B2 muriate of potash was studied in DFT-PBEsol, where its lattice constant a equals 3.726 Å, its density equals 2.393 g/cm³, its mean distance to the nearest neighbour equals 3.227 Å and its mean distance from Cl to its 8 nearest neighbours equals 3.227 Å. In experiments on KCl (Fm-3m), the density is 1.984 g/cm³ (single crystal, 293 K).
rhombohedral scandium indium nitride (Sc$_4$In$_3$N$_7$) (space group R$\bar{3}$m) was studied in MACE-MPA-0 (machine-learned potential), where its elastic constant C44 equals 99.76 GPa.
Within DFT-PBEsol, 1T-nickel ditelluride is found to have a lattice constant a of 3.852 Å and a lattice constant c of 5.110 Å. When it is measured, a = 3.869, c = 5.308 Å (melonite, cadmium iodide type).
Within revPBE, the (110) surface of orthorhombic PtNiZn$_2$ intermetallic (space group Pmmm) (10.7 Å thin film) is found to have a density of states within about 0.2 eV of the Fermi level of 0.383 states/eV per atom.
Within PBE+D3(BJ), a free-standing 2D crystal of beta-gallium monoselenide (1-layer-thick film) is found to have an electron effective mass of 0.16 m_e.
Within DFT-PBEsol, hexagonal Ti$_3$Co$_3$GeSi$_2$ (space group P$\bar{6}$2m) is found to have a density of states within about 0.4 eV of the Fermi level of 0.722 states/eV per atom.
The (11$\bar{2}$0) surface of hexagonal calcium copper phosphide (CaCuP) (space group P6$_3$/mmc) (8.0 Å thin film) was studied in DFT (LDA), where its computed band gap equals 0.7 eV. In the lab, CaCuP (hexagonal, planar Cu-P sheets, P63/mmc) shows a band gap of 0.9 eV (film, optical transmission and reflection).
Within DFT-PBE, orthorhombic W$_2$MoS$_6$O$_3$ (space group Cmmm) is found to have a formation energy of -0.8 eV/atom.
Ta3W3C5 (space group Cm) was studied in PET-MAD-S 1.6 (machine-learned potential), where its volume equals 11 Å³/atom.
Within DFT-PBE, B2 MgRh (remark: doubtful) is found to have a density of states within about 0.2 eV of the Fermi level of 0.638 states/eV per atom.
The (110) surface of orthorhombic tridymite (silicon(IV) oxide) (space group C222$_1$) (4.3 Å thin film) was studied in DFT-PBEsol, where its ionization potential equals 8.4 eV. Measurements on SiO2 (amorphous) find an ionisation energy of 9.4 eV.
Ba substituting for La in LaIr3B2 (space group P6/mmm) (16.7% Ba) was studied in DFT-PBEsol, where its density of states within about 0.4 eV of the Fermi level equals 0.366 states/eV per atom.